When the Va_Ta⁰ defect (site 2 of 3) in monoclinic Ta3Si5C8 (space group Pm) (calculated in a cell of 32 atoms) is calculated with r2SCAN, the mean density of states in a window of roughly ±0.4 eV centred on EF is 0.188 states/eV per atom. We ran LDA on the (110) surface of Ga2NP (space group Pmc21) (15.2 Å film) and found that its E_vac − E_CBM is 4.53 eV. We ran HISS on the Pd_Pt defect (site 3 of 4) in tetragonal intermetallic Sc2Pt9Bi (space group P4/mmm) (substituted fraction x = 1/18) and found that its mean density of states in a window of roughly ±0.4 eV centred on EF is 0.370 states/eV per atom. When InGa2AlAs4 (space group I-42m) is calculated with r2SCAN0, the computed largest gap near EF is 2.205 eV and the computed electronic gap between occupied and empty levels is 2.205 eV. When a tetragonal intermetallic Ti3Ru2Pt(101) slab (space group P4/mmm) (d_slab = 11.7 Å) is calculated with vdW-DF3-opt1, the mean density of states in a window of roughly ±0.2 eV centred on EF is 0.839 states/eV per atom. When the Ag_Zn defect (next to 4 Al and 8 Zn) in tetragonal intermetallic Zn3Al (space group P4/mmm) (substituted fraction x = 1/24) is calculated with LDA (remark: doubtful: it includes the strain energy of another functional's geometry), the substitutional energy is -0.26 eV. We ran PBEsol on the Ge_Ga defect in hexagonal intermetallic LaRu2Ga3 (space group P6/mmm) (substituted fraction x = 1/18) and found that its mean density of states in a window of roughly ±0.4 eV centred on EF is 0.796 states/eV per atom. When tetragonal gold indium bismuth antimonide Au4InBiSb2 (space group I4/mmm) is calculated with r2SCAN, the mean density of states in a window of roughly ±0.4 eV centred on EF is 0.440 states/eV per atom. When the Pb_Sn defect in C15b SnCu4Mg (substituted fraction x = 1/4) is calculated with r2SCAN, the unit-cell parameter a is 7.011 Å, the average distance from the dopant site to its 16 nearest neighbors is 2.963 Å and the ΔV_atom/V_atom is 0.896 %. When the Y_Ca defect in perovskite CaRbH3 (x_Y = 25%) is calculated with HSE06, the computed largest gap near EF is 3.797 eV and the computed electronic gap between occupied and empty levels is 0.000 eV. When a hexagonal strontium copper arsenide SrCuAs(11-20) slab (space group P63/mmc) (d_slab = 8.4 Å) is calculated with HSE06, the computed Eg is 1.14 eV. When orthorhombic Cd2MgSSe2 (space group Imm2) is calculated with HSE06, the computed largest gap near EF is 2.188 eV and the computed electronic gap between occupied and empty levels is 2.188 eV. When an orthorhombic intermetallic V2Pd3(001) slab (space group Cmcm) (d_slab = 4.3 Å) is calculated with r2SCAN, the average nearest-neighbour interatomic distance is 2.419 Å, the film thickness t from the outermost nuclear positions is 2.299 Å and the minimum nearest-neighbour distance is 2.259 Å. We ran r2SCAN+D3(BJ) on a cubic titanium tin oxide Ti6Sn2O(111) slab (space group Fm-3m) (d_slab = 19.1 Å) and found that its mean density of states in a window of roughly ±0.2 eV centred on EF is 1.178 states/eV per atom. We ran r2SCAN on Re substituting for Zn in zinc-blende ZnS (space group F-43m) (6.25% Re) and found that its unit-cell parameter a is 5.388 Å, its average distance from the dopant site to its 4 nearest neighbors is 2.312 Å and its ΔV_atom/V_atom is 0.076 %. When a neutral W vacancy (4-fold site) in W2V2S5Te3 (space group Pm) (24-atom cell) is calculated with EV93, the mean density of states in a window of roughly ±0.4 eV centred on EF is 0.531 states/eV per atom. When the Va_Sc⁰ defect in monoclinic intermetallic Mg9LaSc2 (space group C2/m) (calculated in a cell of 36 atoms) is calculated with AM05, the mean density of states in a window of roughly ±0.4 eV centred on EF is 0.861 states/eV per atom. We ran PET-MAD-S 1.6 (machine-learned potential) on a tetragonal intermetallic Y5CuGa4(101) slab (space group P4/mmm) (d_slab = 3.4 Å) and found that its specific surface energy is 1.32 J m⁻². We ran PBEsol+DMFT on an orthorhombic intermetallic CrAl(110) slab (space group Imma) (d_slab = 8.6 Å) and found that its max. long-lived d moment (PM state) is 2.953 μ_B and its max. d-shell μ_inst is 3.362 μ_B. We ran r2SCAN on the N_O defect in rutile-type RuO2 (substituted fraction x = 1/16) and found that its mean density of states in a window of roughly ±0.4 eV centred on EF is 0.594 states/eV per atom. When the Cu_Mg defect in rhombohedral magnesium gadolinium oxide MgGd3O (space group R-3m) (substituted fraction x = 1/6) is calculated with PBEsol, the mean density of states in a window of roughly ±0.4 eV centred on EF is 1.205 states/eV per atom, the net spin magnetization integrated over the cell is 0.073 μ_B and the largest local spin magnetic moment μ_spin is 6.968 μ_B. We ran r2SCAN on the Va_N⁰ defect (site 4 of 5) in monoclinic In2B3N5 (space group Cm) (30 atoms per supercell, pure elements as reference) and found that its formation energy is 0.94 eV. We ran PET-OMat-S (machine-learned potential) on a tetragonal intermetallic Ti5Mn4Cu(110) slab (space group P4/mmm) (d_slab = 4.2 Å) and found that its specific surface energy is 1.99 J m⁻². When a monoclinic LaBS3(100) slab (space group P21/m) (d_slab = 15.1 Å) is calculated with PBEsol, the computed Eg is 1.29 eV. In experiments on bulk LaBS3 (Pna21), the band gap is 2.9 eV (powder, diffuse reflectance).